First-principles data

Formula & Symmetry & observed & Method & Bulk modulus B_0 [GPa] \\
\hline
trigonal Cd3PbNaKO6 & P3112, no. 151 & - & r2SCAN & 104 \\
tetragonal Ni2La3N3 & I4/mmm, no. 139 & - & r2SCAN & 122 \\
ZnAl2GeN4 & P-42m & - & r2SCAN & 202 \\
rhombohedral MoW2Ti2ScC6 & R3m, no. 160 & - & r2SCAN & 304 \\
tetragonal IrLaSr4 & I4/m, no. 87 & - & r2SCAN & 17 \\
cubic TaZr3LiN6 & Ia-3, no. 206 & - & r2SCAN & 218 \\
monoclinic ordered Bi2W0.5Mo0.5O6 & P21, no. 4 & - & r2SCAN & 49 \\
tetragonal Zn2AgBO4 & I-42m, no. 121 & - & r2SCAN & 165 \\
triclinic ordered CsRbTe1.5S1.5 & P1, no. 1 & - & r2SCAN+rVV10 & 17 \\
trigonal CoFe2 & P-3m1, no. 164 & - & r2SCAN & 199 \\
monoclinic vanadium pentoxide & P21/m, no. 11 & V2O5 (Pmmn): bulk modulus = 50 GPa & r2SCAN+U+rVV10 & 53 \\
cubic In8PbO8 & Fm-3m, no. 225 & - & PBEsol & 90 \\
tetragonal yttrium disilicate & P41212, no. 92 & Y2Si2O7 (γ, P21/c): bulk modulus = 112 GPa (ceramic) & r2SCAN & 158 \\
CsGeH3 & P21/m & - & r2SCAN+rVV10 & 12 \\
DyCoO3 & R-3c & - & r2SCAN & 226 \\
cubic zirconium tungstate & P213, no. 198 & bulk modulus = 104.3 GPa (0 K, resonant ultrasound) & r2SCAN & 100 \\